Simulation summary

Formula & Symmetry & Theory & Result & experiment \\
\hline
Li3CrU3S8 & R-3m & DFT (r2SCAN) & site moments (Cr) 2.96 μB; site moments (U) 2.30 μB & - \\
orthorhombic LaY₂Pt & Cmcm, no. 63 & DFT (r2SCAN) & site moments (La) 0.13 μB; site moments (Y) 0.12 μB & - \\
monoclinic EuAsO₂I & P2₁/m, no. 11 & DFT (r2SCAN) & site moments (Eu) 6.73 μB & - \\
GaCr4Se8 & F-43m & DFT (r2SCAN) & site moments (Ga) 0.03 μB; site moments (Cr) 2.85 μB & - \\
V5FeRu2 & I4/mmm & DFT (r2SCAN) & site moments (Fe) 2.22 μB; site moments (Ru) 0.18 μB & - \\
tetragonal Sr₂LaMg & P4mm, no. 99 & DFT (r2SCAN) & site moments (La) 0.36 μB & - \\
monoclinic Ag₅MnTe₆ & C2/m, no. 12 & r2SCAN+rVV10 & site moments (Mn) 4.00 μB & - \\
cubic YRuZn₄ & F4̄3m, no. 216 & DFT (r2SCAN) & site moments (Ru) 0.32 μB & - \\
Cr3S4-type FeTi₂S₄ & - & DFT (r2SCAN) & site moments (Fe) 3.05 μB; site moments (Ti) -0.45 μB & - \\
tetragonal SrMg₃₀NiO₃₂ & P4/mmm, no. 123 & r2SCAN+U & site moments (Ni) 1.69 μB & - \\
tetragonal Ba₂MnS₄ & I4/mmm, no. 139 & r2SCAN+rVV10 & site moments (Mn) 3.37 μB & - \\
MgFe5 & F-43m & DFT (r2SCAN) & site moments (Mg) -0.19 μB & - \\
monoclinic CuNiV₄O₁₂ & C2, no. 5 & r2SCAN+U & site moments (Cu) 0.74 μB; site moments (Ni) 1.68 μB & - \\
cubic Ba₂ScCmO₆ & Fm3̄m, no. 225 & DFT (r2SCAN) & site moments (Cm) 4.99 μB & - \\
monoclinic Ba₂VSe₄ & P2₁/m, no. 11 & r2SCAN+rVV10 & site moments (V) 0.96 μB & - \\
Sc3Hf3MnSb2 & P-62m & DFT (r2SCAN) & site moments (Hf) -0.07 μB; site moments (Mn) 2.65 μB & - \\
rhombohedral Sc₂MgCo₉ & R3̄m, no. 166 & DFT (r2SCAN) & site moments (Sc) -0.41 μB; site moments (Mg) -0.07 μB & - \\
Mg2Mn3O8 & P63mc & r2SCAN+U & site moments (Mn) 2.61 μB & - \\
tetragonal Ba₃Gd₂O₇ & I4/mmm, no. 139 & DFT (r2SCAN) & site moments (Gd) 6.61 μB & - \\
ScTaFe4 & F-43m & DFT (r2SCAN) & site moments (Sc) -0.46 μB; site moments (Ta) -0.86 μB; site moments (Fe) 2.45 μB & ScTaFe4 (alloy, P63/mmc): ordered moment = 0.32 μB (for Fe, 1.5 K, neutron powder diffraction) \\
monoclinic SrPdPuS₃ & P2₁/m, no. 11 & DFT (r2SCAN) & site moments (Pd) -0.08 μB; site moments (Pu) 4.41 μB & - \\
Sr2AmRuO6 & P21/c & DFT (r2SCAN) & site moments (Am) 4.78 μB; site moments (Ru) -1.25 μB & - \\
YbNi2 & Fd-3m & DFT (r2SCAN) & site moments (Yb) 0.20 μB; site moments (Ni) 0.27 μB & - \\
cubic Mn₂AuS₄ & Fd3̄m, no. 227 & DFT (r2SCAN) & site moments (Mn) 3.59 μB; site moments (Au) -0.11 μB; site moments (S) -0.12 μB & - \\